Zr2Pt2GaBi [I-42d], (110) surface, 6.7 Å film | DFT-r2SCAN | mean distance to the closest neighbouring atom 2.640 Å | vertical distance between the film's topmost and bottommost nuclei 5.129 Å | minimum interatomic distance 2.551 Å
InGa2P2Sb [Cm], (010) surface, 8.2 Å film | r2SCAN+D4+SOC | E_vac − E_VBM 5.3 eV
Pb₂SeTe [No. 31] | GW (G0W0@r2SCAN) | calculated smallest valence-to-conduction band gap at the same k-point 0.979 eV [lab value: PbSe0.5Te0.5 (alloy, Fm-3m): band gap 0.3 eV (300 K, optical gap)]
Sb₂CuCS₂ [No. 8] | DFT-PBEsol | average DOS within approximately ±0.4 eV of the Fermi level 0.386 states/eV per atom
NaBiF₆ [No. 148], V_F⁰ defect, 32-atom host supercell, chemical potentials taken from the elemental phases | SevenNet-l3i5 (machine-learned potential) | formation enthalpy 2.2 eV
Ca8N4Se [I-4m2], neutral Ca interstitial, 26-atom cell, from the pure elements | DFT-r2SCAN | formation enthalpy 1.5 eV
CsYIn₂Br₆ [No. 146] | DFT-PBEsol | lattice parameter a 8.059 Å | unit-cell parameter c 21.01 Å
(101̄0) ZrNiGe surface [No. 186], slab thickness = 14.1 Å | DFT-r2SCAN | mean distance to the closest neighbouring atom 2.486 Å | vertical distance between the film's topmost and bottommost nuclei 12.96 Å | minimum interatomic distance 2.394 Å
Pt2Si3 [P63/mmc], W substituting for Si (4-fold site), 1 in 18 | DFT (LDA) (remark: doubtful: it includes the strain energy of another functional's geometry) | ΔE_sub 2.7 eV
RhNi₃Ge₄ [No. 6], V_Ge⁰ defect (site 1 of 4), 32-atom host supercell, chemical potentials taken from the elemental phases | DFT-r2SCAN | formation enthalpy 2.3 eV
Cd₅Zn₃Se₂Te₆ [No. 160], V_Cd⁰ defect (site 1 of 5), 48-atom host supercell, chemical potentials taken from the elemental phases | r2SCAN+D4 (remark: doubtful: it includes the strain energy of another functional's geometry) | formation enthalpy 2.4 eV
TaWSi [No. 62] | DFT-PBEsol | average DOS within approximately ±0.4 eV of the Fermi level 0.601 states/eV per atom
Rb₂LiCdF₆ [No. 225], Rbᵢ⁰ defect, supercell of 40 atoms | r2SCAN+SOC (remark: doubtful: the average over energy may be far from the value at the Fermi level itself, and can even change the other way) | average DOS within approximately ±0.4 eV of the Fermi level 0.505 states/eV per atom
(112̄0) ScSnO₂ surface [No. 166], slab thickness = 4.8 Å | DFT-PBEsol (remark: doubtful) | vacuum work function 3.9 eV
scheelite-type CaMoO4 [I41/a], Te substituting for Ca, 1 in 8 | DFT-PBEsol (remark: doubtful: the cell isn't fully relaxed) | net spin magnetic moment per cell 2 μB | maximum atom-resolved spin moment 0.336 μB
L21 MnCu₂Al, Si_Al defect, x_Si = 25% | vdW-DF-cx | net spin magnetic moment per cell 13.9 μB | maximum atom-resolved spin moment 3.350 μB